Within PBE, HfZrO4 (hafnium zirconate) (P4/mmm, No. 123) (at 8 GPa) is found to have a volume of 10.7 Å³/atom.

Within PBE+U, NbRuO4 (Cmmm) is found to have a volume of 11.5 Å³/atom.

Within PBEsol, PtCoPd6 (R-3m) is found to have a volume of 14.4 Å³/atom.

α-disodium disulfide was studied in PET-MAD-S 1.6 (machine-learned potential), where its volume equals 22.3 Å³/atom. Experiment gives NaS (R-3m) a volume of 26.23 Å³/atom (diffraction).

Within PET-OMAD-S (machine-learned potential), In2CdMg2SiO8 (Cm, No. 8) ((001) in-plane biaxial strain of +1.6%) is found to have a volume of 12.1 Å³/atom.

NiVSi (F-43m, No. 216) was studied in PBE, where its volume equals 13.7 Å³/atom.

PdPtSi2 (P21/m) (-0.5% uniaxial strain along [010]) was studied in PET-OMat-S (machine-learned potential), where its volume equals 15.2 Å³/atom.

Within r2SCAN, In2Ga3Sb5 (Imm2) (-3.6% uniaxial strain along [100]) is found to have a volume of 30.7 Å³/atom.

Within PBEsol, Ta3CN2 (Amm2, No. 38) is found to have a volume of 10.9 Å³/atom.

Within PBEsol, NbW2TiO8 (Pmmm, No. 47) (uniaxial strain ∥ [010]: +1%) is found to have a volume of 11.1 Å³/atom.

LaAsO4 (I41/amd) (at 12 GPa) was studied in PET-OMat-S+D3(BJ) (machine-learned potential), where its volume equals 13.8 Å³/atom.

Within Stillinger-Weber (force field), Cd5Zn2SSe6 (R3m) is found to have a volume of 25.7 Å³/atom.

Within PET-OMat-S (machine-learned potential), ZrHfPb2O6 (P4mm, No. 99) ((100) in-plane biaxial strain of -1%) is found to have a volume of 14.5 Å³/atom.

Within PBE, YbNaTe2 (R-3m, No. 166) is found to have a volume of 31.3 Å³/atom.

Y2ScInN4 (P2/m) was studied in r2SCAN, where its volume equals 13.4 Å³/atom.

SnCsIBr2 (P4/mmm, No. 123) (uniaxial strain ∥ [110]: -2%) was studied in LDA, where its volume equals 39.5 Å³/atom.

β-GaSe (P63/mmc) (-0.8% biaxial strain in the (0001) plane) was studied in PET-OMat-S+D3(BJ) (machine-learned potential), where its volume equals 24.3 Å³/atom. In experiments on unstrained GaSe (P63/mmc), the volume is 24.13 Å³/atom (diffraction).

Within GFN1-xTB (tight binding), AlGaP2 (P-4m2, No. 115) (uniaxial strain ∥ [100]: +3%) is found to have a volume of 22.2 Å³/atom.

GaSc5N6 (C2/m, No. 12) was studied in SevenNet-0+D3(BJ) (machine-learned potential), where its volume equals 10.9 Å³/atom.

Zn3S2Se (P3m1, No. 156) ((0001) in-plane biaxial strain of +3%) was studied in PBEsol, where its volume equals 21.0 Å³/atom.

Within PBE, Ba2ZrTiO6 (Amm2) is found to have a volume of 14.4 Å³/atom.

WC-type tungsten mononitride ((0001) in-plane biaxial strain of +2%) was studied in PBEsol, where its volume equals 10.3 Å³/atom. When unstrained WN (P-6m2) is measured, the volume is 10.23 Å³/atom (diffraction).

Within PBEsol, ZrAl2BaO6 (R32, No. 155) (at 3 GPa) is found to have a volume of 10.7 Å³/atom.

Mo7Rh (Amm2) was studied in MACE-MPA-0 (machine-learned potential), where its volume equals 15.7 Å³/atom.

Ge2CO6 (C2) (+0.8% biaxial strain in the (001) plane) was studied in SevenNet-l3i5+D3(BJ) (machine-learned potential), where its volume equals 11.5 Å³/atom.

Within PBE, ScHF (F-43m, No. 216) is found to have a volume of 11.0 Å³/atom.

Within PET-OMAD-S (machine-learned potential), TaWMo6 (Pm) is found to have a volume of 15.6 Å³/atom.

Within MS2, LuCsC2O6 (C2/c, No. 15) is found to have a volume of 15.1 Å³/atom.

Within EAM (force field), Al2AgNi (R3m, No. 160) ((0001) in-plane biaxial strain of -3%) (remark: doubtful: it relaxed to a cell whose proportions differ from the given one's by over 8%) is found to have a volume of 15.0 Å³/atom.

Within PET-OMAD-S (machine-learned potential), GaIn5N6 (Cm, No. 8) is found to have a volume of 14.8 Å³/atom.

VTiNb2Si4 (Pmm2, No. 25) was studied in MACE-MPA-0 (machine-learned potential) (remark: doubtful: it relaxed to a cell whose proportions differ from the given one's by over 8%), where its volume equals 14.9 Å³/atom.

hieratite (KSF) (uniaxial strain ∥ [001]: +1.6%) was studied in PET-OMat-S (machine-learned potential), where its volume equals 15.7 Å³/atom. Experiment gives unstrained K2SiF6 (Fm-3m) a volume of 14.99 Å³/atom (diffraction).